{"formula": "ScCrTeO6", "sg": "P-31c", "xc": "HSE06 hybrid DFT", "calculated least direct gap [eV]": 4.24}
{"formula": "CsCuHfSe3", "sg": "Cmcm", "xc": "HSE06 hybrid DFT", "calculated least direct gap [eV]": 1.15, "calculated band gap with spin-orbit coupling [eV]": 1.10, "experiment": "band gap 1.2 eV (powder, diffuse reflectance)"}
{"formula": "Ca4ZrN4", "sg": "P-1", "xc": "HSE06 hybrid DFT", "calculated least direct gap [eV]": 2.25, "calculated band gap with spin-orbit coupling [eV]": 2.15}
{"formula": "CaSnGeO5", "sg": "P-1", "xc": "HSE06 hybrid DFT", "calculated least direct gap [eV]": 4.54}
{"formula": "defect chalcopyrite zinc aluminum telluride", "xc": "HSE06 hybrid DFT", "calculated least direct gap [eV]": 2.53, "calculated band gap with spin-orbit coupling [eV]": 2.24, "density [g/cm³]": 4.80, "energy above competing phases [meV/atom]": -10, "experiment": "density 4.95 g/cm³ (defect chalcopyrite, structure assignment uncertain)"}
{"formula": "AsTeS2", "sg": "P1", "xc": "r2SCAN meta-GGA", "calculated least direct gap [eV]": 1.63}
{"formula": "Bi3InS6", "sg": "R3m", "xc": "HSE06 hybrid DFT", "calculated least direct gap [eV]": 1.35, "calculated band gap with spin-orbit coupling [eV]": 0.71}
{"formula": "CsSrH3", "sg": "Pm-3m", "xc": "HSE06 hybrid DFT", "calculated least direct gap [eV]": 3.85, "calculated band gap with spin-orbit coupling [eV]": 3.85}